Within PBEsol+SOC, CoPt8 (I4/mmm) is found to have a magnetic moment of 0.42 μB per atom.

A (10-10) slab of ErCuPb (P63mc) (3.9 Å film) was studied in PBEsol, where its magnetic moment equals 0.84 μB per atom.

Within HSE06, CoRu3Ni3 (Imm2) (remark: doubtful: the cell isn't fully relaxed) is found to have a magnetic moment of 1.00 μB per atom.

Ni2PtF8 (C2/m) was studied in HLE16 (remark: not the ground state), where its magnetic moment equals 0.36 μB per atom.

Within r2SCAN, KGdS2 (R-3m) is found to have a magnetic moment of 1.75 μB per atom.

ScVO3 (Pnma) was studied in LDA, where its magnetic moment equals 0.40 μB per atom.

Within HSE06, a (100) slab of Fe2Pd6Cu (Fmmm) (5.8 Å film) is found to have a magnetic moment of 0.98 μB per atom.

Co2Pt5Ni3 (C2/m) was studied in r2SCAN, where its magnetic moment equals 0.89 μB per atom.

Within PBEsol, AlVO3 (C2/m) is found to have a magnetic moment of 0.40 μB per atom.

A (100) slab of Zr3Cr2N5 (C2/m) (8.8 Å film) was studied in r2SCAN, where its magnetic moment equals 0.70 μB per atom.

Within r2SCAN, a (101) slab of Ni5Cu (P4/mmm) (7.2 Å film) is found to have a magnetic moment of 0.59 μB per atom.

NaCuF3 (Pnma) was studied in TASK, where its magnetic moment equals 0.20 μB per atom.

A (001) slab of VIr2 (I41/amd) (5.8 Å film) was studied in LDA, where its magnetic moment equals 0.00 μB per atom.

The (100) surface of CaNi2O5 (Pmmn) (7.2 Å film) was studied in PBEsol, where its magnetic moment equals 0.25 μB per atom.

Within PBEsol, a slab cut parallel to the (110) plane of VMnAl2 (about 12 Å thick, with Si for the outermost Al) (remark: doubtful) is found to have a magnetic moment of 0.08 μB per atom.

Within PBEsol+SOC, a slab cut parallel to the (001) plane of CmAs (about 12 Å thick) is found to have a magnetic moment of 3.31 μB per atom.

Ag3Rh3Co6Al4 (Cm) was studied in HSE06, where its magnetic moment equals 0.72 μB per atom.

Ti3VS8 (Immm) was studied in optB86b-vdW+SOC, where its magnetic moment equals 0.07 μB per atom.

A (100) slab of Fe5Co3 (I4/mmm) (9.9 Å film) was studied in HSE06, where its magnetic moment equals 2.53 μB per atom.

Within HSE12, Mn2FeGa (Fm-3m) is found to have a magnetic moment of 2.36 μB per atom. In the lab, Mn2FeGa (tetragonal Heusler (D0_22-type), I4/mmm) shows a saturation moment per atom of 0.1775 μB (5 K, magnetometry).

A (100) slab of CaFeNiAs2 (I-4m2) (6.0 Å film) was studied in HSEsol (remark: not the ground state), where its magnetic moment equals 0.73 μB per atom.

Within HSE06, a slab cut parallel to the (10-10) plane of Hf6CuTe2 (about 13 Å thick (on the ordered crystal's own axes), with Ti for the outermost Hf) is found to have a magnetic moment of 0.24 μB per atom.

Within r2SCAN, monoclinic SmNbO4 is found to have a magnetic moment of 0.83 μB per atom.

A (10-11) slab of Ti2V2W3 (R-3m) (11.2 Å film) was studied in HSE06, where its magnetic moment equals 0.70 μB per atom.